HfWCN in P3m1 / PET-OMat-S (machine-learned potential) / Hill shear modulus 193.6 GPa / Hill Young's modulus EH 477.8 GPa / single-crystal elastic constant C11 577.9 GPa / single-crystal elastic constant C12 154.8 GPa / single-crystal elastic constant C13 131.9 GPa / single-crystal elastic constant C33 708.3 GPa
ordered HgS₀.₅Se₀.₅ in P3m1 / PET-OMat-S (machine-learned potential) / volume 28.9 Å³ per atom
WSSe in P6̄m2, (0001) in-plane biaxial strain of +1.5% / PBE0@PBE / calculated E_gap 1.60 eV [lab value: WSSe (P3m1): optical gap = 1.84 eV (film, 1 layer, photoluminescence band centre)]
VHfTaC₃ (vanadium hafnium tantalum carbide) in P3̄m1, uniaxial strain ε = +0.8% along [0001] / PBE / cell length a 3.149 Å / lattice constant c 15.37 Å / density 11.23 g/cm³ / avg. NN distance rNN 2.200 Å / shortest Hf–neighbor distance in the first coordination shell 2.265 Å / longest Hf–X distance (X = first-shell neighbor) 2.315 Å